Computed values

* orthorhombic CdHgS2 (space group Pna21, no. 33), under biaxial strain of +1.5% in the (001) plane: DFT (PBEsol) volume 25.4 Å³ per atom
* tetragonal Ga3NAs2 (space group I-4m2, no. 119), under biaxial strain of +0.8% in the (001) plane: DFT (PBEsol) volume 18.5 Å³ per atom
* rhombohedral HfTi2Cr2N5 (space group R3m, no. 160): HSE12 volume 9.6 Å³ per atom
* monoclinic Pd8Sn3Pb (space group Pm, no. 6), uniaxial strain ∥ [100]: -2%: r2SCAN meta-GGA volume 17.1 Å³ per atom
* cubic Ti3Si (space group Fm-3m, no. 225): MACE-MPA-0 (machine-learned potential) volume 15.1 Å³ per atom
* monoclinic BiSeCl (space group P21/m, no. 11): r²SCAN+rVV10 volume 29.9 Å³ per atom
* tetragonal PuPt3 (space group P4/mmm, no. 123): r2SCAN meta-GGA (remark: not the ground state) volume 17.7 Å³ per atom; vs expt.: PuPt3 (Pm-3m): volume 17.32 Å³/atom (diffraction)
* trigonal SbS (space group P-3m1, no. 164): DFT-LDA (remark: doubtful: it relaxed to a cell whose proportions differ from the given one's by over 8%) volume 24.1 Å³ per atom